Calculated properties

At the LDA (VWN) level, Ta2BSe2 in #166 shows a D(E) averaged from about 0.2 eV below to about 0.2 eV above E_F of 0.353 states/eV per atom.
Experimentally, AgCuZnSnSe4 (alloy, I-4) has a band gap of 1.12 eV (film). According to HSE06, AgCuZnSnSe4 in #1 has a calculated band gap of 0.97 eV.